Cr2Nb2C3Si (P3m1), Sn substituting for Si (12-fold site), 16.7% Sn by PBEsol => DOS near EF (about ±0.4 eV) 0.670 states/eV per atom, spin polarization around the Fermi energy 17.77 %, total magnetic moment per cell 9.964 μ_B, largest local magnetic moment (spin contribution) 1.391 μ_B
intermetallic AgCu3Al3 (R3m) by EAM (force field) => elastic stiffness constant C44 31.83 GPa, νH 0.359, longitudinal sound speed in the polycrystalline material 4.766 km s⁻¹, transverse sound velocity vt of the polycrystalline aggregate 2.237 km s⁻¹, Debye temperature ΘD from the average sound velocity 304.8 K
CrRu3Al2 (Cmmm) by OFR2 => net magnetic moment μ 0.15 Bohr magnetons per atom
Ba2LaFeO6 (barium lanthanum iron oxide) (Fm-3m), neutral missing O atom, 30-atom host supercell, chemical potentials taken from the elemental phases by r2SCAN+rVV10 (remark: not the ground state; doubtful: it includes the strain energy of another functional's geometry) => defect formation energy 2.42 eV
intermetallic Y5Cu4Al (P4/mmm), (101) slab, 10.1 Å thin film by PBEsol (remark: doubtful) => DOS near EF (about ±0.2 eV) 0.949 states/eV per atom
Ag3NO3Se (R3c), Br substituting for Se, 1/4 substitution by HSE06 => theoretical widest DOS gap near the Fermi level EF 1.442 eV, theoretical energy of the lowest unoccupied state relative to the highest occupied state 0.000 eV, total magnetic moment per cell 0.998 μ_B, largest local magnetic moment (spin contribution) 0.243 μ_B
La2AsSe (I41/amd) by PBEsol => E_form -1.83 eV/atom
Zr5Si3N (P-31m), neutral missing N atom, 54-atom supercell by PBEsol => DOS near EF (about ±0.4 eV) 0.475 states/eV per atom
MgHgS2 (magnesium mercury sulfide) (Cm), (010) slab, 7.6 Å thin film by HSE06 => theoretical bandgap energy 2.62 eV
La2Al2Ge (lanthanum aluminum germanide) (Cmcm), neutral Ge self-interstitial, 30-atom host supercell, chemical potentials taken from the elemental phases by MACE-MPA-0 (machine-learned potential) => defect formation energy 1.57 eV
Sr3Ca15Bi2Te16 (strontium calcium bismuth telluride) (C2/m), intermediate pair configuration by r2SCAN => d_min(Bi–Bi) 6.299 Å
intermetallic Sc2Ag3 (I4/mmm) by r2SCAN => cell length a 3.504 Å, c lattice constant 15.60 Å
TiAl3 (Fmmm) by HSE06 => DOS near EF (about ±0.4 eV) 0.342 states/eV per atom
SrCu2Si2 (strontium copper silicide) (I4/mmm), (100) slab, 6.2 Å thin film by r2SCAN => ⟨dNN⟩ 2.526 Å, slab thickness d between the centres of the outermost atoms 4.363 Å, shortest interatomic distance d_min 2.346 Å
Y3ScO (Pm-3m), neutral Sc interstitial, 35-atom cell by PBEsol => DOS near EF (about ±0.4 eV) 1.053 states/eV per atom
HfRhSi (hafnium rhodium silicide), slab model of the (100) surface, approximately 13 Å thick, with Nb on the outermost Hf sites by HISS => net magnetic moment μ 0.11 Bohr magnetons per atom
MnFeB2 (manganese iron boride) (I41md) by PBEsol => cell volume per atom 8.0 Å³ per atom
Zr10Mo10B2C13 (P1), distant dopant pair by r2SCAN+D3(BJ)-ATM (remark: doubtful: the cells may differ in a second way, such as a distortion that only some of them made, so their differences needn't come from the stated change) => defect pairing energy (negative when pairing is favourable) 0.313 eV
Pb2ZrNbO6 (lead zirconium niobium oxide) (R3m), Ga substituting for Pb (site 1 of 2), 1/8 substitution by r2SCAN => substitution energy -0.58 eV
TiMo3 (Cmmm), (010) surface, 4.5 Å film by r2SCAN+SOC => surface formation energy 2.74 J m⁻²
B5N2P2As (I-4m2), Se substituting for P, with 10% selenium by r2SCAN => cell length a 3.025 Å, c lattice constant 21.25 Å, average distance from the dopant site to its 4 nearest neighbors 2.012 Å, change in average atomic volume 0.853 %
MnZn3Te4 (manganese zinc telluride) (P-42m), P substituting for Te, 1/16 substitution by LDA (remark: doubtful) => total magnetic moment per cell 0.350 μ_B, largest local magnetic moment (spin contribution) 4.493 μ_B
TaAl (I41/amd), (101) surface, 10.7 Å film by PBEsol => surface formation energy 2.22 J m⁻²
Cd3Zn2Te5 (cadmium zinc telluride) (I-4m2), (100) slab, 4.5 Å thin film by HSE06 => theoretical Eg^dir 2.807 eV [experiment: Zn0.40Cd0.60Te (alloy, F-43m): band gap 1.84 eV (film, 4.5 K, exciton photoluminescence plus binding energy)]
Ge5Si (C2/m), (100) surface, 11.9 Å film, hydrogen-capped by HSE06 => slab thickness between the outermost non-H nuclei 9.980 Å, closest contact distance among atoms other than hydrogen 2.394 Å
V2GaC (vanadium gallium carbide) (P63/mmc), (10-10) slab, 5.0 Å thin film by HISS => DOS near EF (about ±0.2 eV) 0.392 states/eV per atom
GaSb (gallium antimonide) (R-3m), (10-11) slab, 11.1 Å thin film by PBEsol+D3(BJ) (remark: doubtful: it includes the strain energy of another functional's geometry) => surface formation energy 1.12 J m⁻²
Sc3Zn2Ga (P4/mmm), (110) surface, 7.0 Å film by vdW-DF3-opt1 (remark: doubtful: it includes the strain energy of another functional's geometry) => surface formation energy 1.47 J m⁻²
Mo2WNi3P3 (molybdenum tungsten nickel phosphide) (Amm2) by LDA (remark: doubtful: it includes the strain energy of another functional's geometry) => E_form -0.61 eV/atom
LaYRhCu, (110) film, about 10 Å thick by PBEsol => work function Φ 2.85 eV
KPb2C2O6F (P63/mmc), 2D slab, 1-layer slab by HSE06+D3 => theoretical Eg^dir 4.596 eV, directional harmonic mean hole mass ⟨1/mh*⟩⁻¹ 1.061 m_0 [experiment: bulk KPb2C2O6F (P63/mmc): band gap 3.9 eV (UV-vis absorption edge)]
intermetallic MgGa (P-6m2), (11-20) slab, 6.3 Å thin film by r2SCAN+SOC => surface formation energy 0.66 J m⁻²